Computed values

compound & space group & case & functional & remark & atomic volume [Å³ per atom] & measured \\
\hline
Mn$_{3}$Ge & Pm-3m & uniaxial strain ∥ [001]: -3% & r²SCAN & doubtful & 13 & - \\
Cd8SeTe7 & Pmm2 & - & r²SCAN+D4+SOC & - & 34 & - \\
Ni$_{7}$Al & Fm-3m & - & SevenNet-0 (machine-learned potential) & - & 11 & - \\
C$_{7}$H$_{8}$N$_{4}$Te & P2$_{1}$ & - & rVV10 & doubtful: the cell isn't fully relaxed & 11 & - \\
YCrRh$_{6}$ & P4/mmm & - & LDA & - & 14 & - \\
K$_{2}$SrZn$_{2}$Se$_{3}$S & P1 & P1 ordering, 41% unlike pairs & HSE & - & 28 & - \\
Rh7Sn3 & C2/m & at 9 GPa & optB86b-vdW & - & 15 & - \\
TiAl7 & Fm-3m & +1% biaxial strain in the (001) plane & PET-OMat-S (machine-learned potential) & - & 16 & - \\
ordered MnSn$_{0.5}$Ge$_{0.5}$ & I4mm & - & r²SCAN & - & 15 & - \\
RuAl2 & Fddd & -1% biaxial strain in the (001) plane & PET-OMAD-S (machine-learned potential) & - & 13 & - \\
B$_{7}$N$_{4}$P$_{3}$ & I-4m2 & - & HSE & - & 8 & - \\
Zr2MnIr2CuAl2 & P-4m2 & P-4m2 order with 67% unlike pairs & r²SCAN & - & 15 & - \\
As$_{3}$N$_{5}$ & C2/c & - & GGA-PBEsol & - & 15 & - \\
Hf3Fe & Pm-3n & - & PET-OMat-S (machine-learned potential) & not the ground state & 19 & - \\
ZrSi5N8 & I-4 & - & PET-OMAD-S (machine-learned potential) & - & 11 & - \\
CHN & I4mm & under an applied pressure of 2 GPa & r²SCAN+D3(BJ) & - & 11 & - \\
WMo$_{2}$S$_{2}$Se$_{4}$ & Cm & (001) plane strained biaxially by -3.6% & rev-vdW-DF2 & - & 19 & - \\
Ti2MoWAg6Al6 & Fmmm & - & EAM (force field) & - & 17 & - \\
Ni$_{3}$AlS$_{4}$ & I-42m & - & MACE-MPA-0 (machine-learned potential) & - & 17 & - \\
cubic BaFeO3 & Pm-3m & +2.4% uniaxial strain along [001] & MACE-MPA-0 (machine-learned potential) & - & 13 & unstrained BaFeO3 (R3m): volume = 13.08 Å³/atom (293 K, diffraction) \\
MnPtCu$_{2}$ & P4/mmm & under an applied pressure of 7.5 GPa & LDA & - & 12 & - \\
Ta2Ru2SiGe & Pm & - & r²SCAN & - & 15 & - \\
Ru$_{2}$RhNi$_{2}$Ga$_{5}$ & R-3m & uniaxial strain ∥ [0001]: +1% & LDA & - & 13 & - \\
CsCuAs & C2/m & -1.5% biaxial strain in the (100) plane & HSE & - & 31 & - \\
TaNbTi$_{4}$Mo$_{2}$ & P-4m2 & - & r²SCAN & - & 17 & - \\
TiZr$_{2}$S$_{5}$Se & Cm & (001) plane strained biaxially by -2.25% & r²SCAN+D3(BJ) & - & 21 & - \\
cubic MgMn$_{2}$O$_{4}$ & - & - & GGA-PBEsol & - & 11 & MgMn2O4 (I41/amd): volume = 10.88 Å³/atom (diffraction) \\
Ti$_{2}$P$_{2}$O$_{9}$ & P2$_{1}$/c & uniaxial strain ∥ [010]: +1.6% & r²SCAN & - & 15 & unstrained Ti2P2O9 (P-1): volume = 14.88 Å³/atom (diffraction) \\
Ga3BN2P2 & P3m1 & at 9 GPa & r²SCAN & - & 13 & - \\
Ba$_{2}$MgSeO$_{6}$ & Fm-3m & - & OFR2 & - & 12 & - \\
Bi$_{4}$P$_{2}$Se$_{3}$ & P-3m1 & - & rev-vdW-DF2 & - & 27 & - \\
rock-salt YS & - & - & LDA & - & 20 & volume = 20.65 Å³/atom (diffraction) \\